DFT results

With HSE06, we obtain for Pb4SSe2Te (R3m) (pressurized to 1.5 GPa) a calculated band gap of 0.77 eV.
With r²SCAN, we obtain for zinc-blende InSb (F-43m) (+3.6% uniaxial strain along [110]) a volume of 35.8 Å³/atom. Experimentally, unstrained InSb (F-43m) has a volume of 33.85 Å³/atom (diffraction).
With HSE06, we obtain for Si5GeSn4 (I-4m2) a calculated smallest direct gap of 0.792 eV.
Calculations on Ca5SrTe6 (C2/m) with MACE-MPA-0 (machine-learned potential) yield a formation energy of -1.69 eV/atom.
With PBEsol, we obtain for ZnGeO3 (zinc metagermanate) (P-1) a formation energy of -1.54 eV/atom.
Calculations on Ge7C (Amm2) ((001) in-plane biaxial strain of +1.6%) with PET-MAD-S 1.6 (machine-learned potential) yield an energy relative to the unstrained cell of 4.094 meV/atom and a mean in-plane stress, positive in tension of 2.026 GPa.
With HSE06, we obtain for Ag2HgGeTe4 (I-42m) (remark: doubtful: the gap is so narrow that the bands may be inverted) an electron effective mass of 0.03 m_e.
With HSE12s, we obtain for HfSeH2 (R3m) (using the HfSH2 cell parameters) a calculated smallest direct gap of 1.255 eV.